Computed values

HfZrZnGa [I$\bar{4}$m2, no. 119] | r²SCAN | mean atomic volume: 18 Å^3/atom
HfZrTiSe$_6$ [P312, no. 149], pressurized to 0.5 GPa | BEEF-vdW | mean atomic volume: 25 Å^3/atom
In$_2$GaAlO$_6$ [P$\bar{6}$m2, no. 187], pressurized to 20 GPa | PET-OMAD-S (machine-learned potential) | mean atomic volume: 10 Å^3/atom
PdCu$_4$In [Cmmm, no. 65] | HSE06 | mean atomic volume: 14 Å^3/atom
Nb$_8$Ir [I4/mmm, no. 139] | HSE06 | mean atomic volume: 17 Å^3/atom
Lu$_4$SiGe$_3$O$_{14}$ [R$\bar{3}$m, no. 166] | r²SCAN | mean atomic volume: 10 Å^3/atom
In$_2$C$_3$N$_6$ [C2/m, no. 12] | HSE06 | mean atomic volume: 12 Å^3/atom
hexagonal antiperovskite Ba$_3$NBi | PET-OMAD-S+D3(BJ) (machine-learned potential) | mean atomic volume: 31 Å^3/atom
CoPtSi4 [P4/mmm], at 3 GPa | BEEF-vdW | mean atomic volume: 14 Å^3/atom
Ga4P3Sb [I-42m] | LDA | mean atomic volume: 21 Å^3/atom
CaRhP [P6$_3$/mmc, no. 194] | HSE06 | mean atomic volume: 19 Å^3/atom
AlNi$_2$Cu$_3$ [P6/mmm, no. 191] | PBEsol | mean atomic volume: 12 Å^3/atom
TiSnPtS6 [R3], -2.4% biaxial strain in the (0001) plane | SevenNet-0+D3(BJ) (machine-learned potential) (remark: doubtful: it relaxed to a cell whose proportions differ from the given one's by over 8%) | mean atomic volume: 19 Å^3/atom
Sc$_2$MoSi$_5$ [I4mm, no. 107] | PET-OMat-S (machine-learned potential) | mean atomic volume: 15 Å^3/atom
Au2Pt [Immm] | r2SCAN+D3(BJ)-ATM | mean atomic volume: 17 Å^3/atom
8H-ZnS [P6$_3$mc, no. 186], -2.4% (10$\bar{1}$0) biaxial strain | HSE06 | mean atomic volume: 19 Å^3/atom [lab value: unstrained ZnS (8-layer polytype, P63mc): volume = 19.71 Å³/atom (diffraction)]
IrAg$_3$ [Cmmm, no. 65] | PBEsol | mean atomic volume: 16 Å^3/atom
PtSeTe [P-3m1] | optB88-vdW | mean atomic volume: 24 Å^3/atom
RhCu2In [P4/mmm], -1.2% uniaxial strain along [001] | SevenNet-l3i5 (machine-learned potential) | mean atomic volume: 15 Å^3/atom
Au3Pd2In [P-6m2] | PBEsol | mean atomic volume: 17 Å^3/atom
MnIr [Pmma, no. 51] | vdW-DF3-opt1 (remark: not the ground state; doubtful) | mean atomic volume: 12 Å^3/atom [lab value: MnIr (P4/mmm): volume = 13.53 Å³/atom (diffraction)]
Mg4Cu3Ga [P4/mmm] | SevenNet-l3i5 (machine-learned potential) | mean atomic volume: 16 Å^3/atom
half-Heusler TiPtGe [F$\bar{4}$3m, no. 216], pressurized to 10 GPa | SevenNet-l3i5 (machine-learned potential) | mean atomic volume: 17 Å^3/atom
Cd$_3$Ir$_2$Ag [P4/mmm, no. 123] | SevenNet-0 (machine-learned potential) | mean atomic volume: 18 Å^3/atom